Compound; Space group; Case; Theory; Remark; Result; observed
C15H15N3O2; P-1; at 1 GPa; vdW-DF2; -; volume per atom 9 Å³/atom; C15H15N3O2 (P-1) at ambient pressure: volume 9.46 Å³/atom (120 K, diffraction)
CoCu; Pm-3m; -; DFT-LDA; -; computed E_g 0.0 eV; -
HfZrCdC; Amm2; +1.12% shear strain between [100] and [010]; DFT (r2SCAN); -; "mean NN distance 2.396 Å; shortest Zr–neighbor distance in the first coordination shell 2.243 Å; maximum first-shell Zr–neighbour separation r_max 2.331 Å"; -
epsilon-FeSi; P213; -4.5% biaxial strain in the (110) plane; hybrid DFT (HSE06); -; "strong-absorption onset (α = 10 μm⁻¹) 2.223 eV; k (193 nm) 1.897"; -
Au2CoFe4Pd; I4/mmm; -; TASK; -; computed E_g 0.0 eV; -
In6CN2; C2/m; -; MACE-MPA-0 (machine-learned potential); -; lowest q = 0 optical phonon frequency ν_opt (minus sign if imaginary) 60.03 1/cm; -
zirconium monosulfide (ZrS); P4/nmm; biaxially strained by -3% in the (110) plane; GFN1-xTB (tight binding); -; "DOS within ~0.2 eV of E_F 3.559 states/eV per atom; Fermi velocity averaged over the Fermi surface 0.883 10⁵ m/s; average in-plane normal stress (+ tensile, − compressive) -4.549 GPa"; -
C6N12O16; P2_1/c; 3 GPa; DD-PBE0; -; computed minimum direct band gap 5.388 eV; -
AlAu2BO4; I-4; -; PBEsol+D3(BJ); -; DOS within ~0.2 eV of E_F 0.463 states/eV per atom; -
SrCaBeP2; Cmc21; -; DFT (PBEsol); -; volume per atom 21 Å³/atom; -
CrCu3; Pm-3m; -; PET-OMat-S (machine-learned potential); not the ground state; lowest q = 0 optical phonon frequency ν_opt (minus sign if imaginary) 149.1 1/cm; -
C4O2Se4; P2_1/c; biaxially strained by -0.75% in the (010) plane; r2SCAN+D3(BJ); -; electron band mass 2.35 m_0; -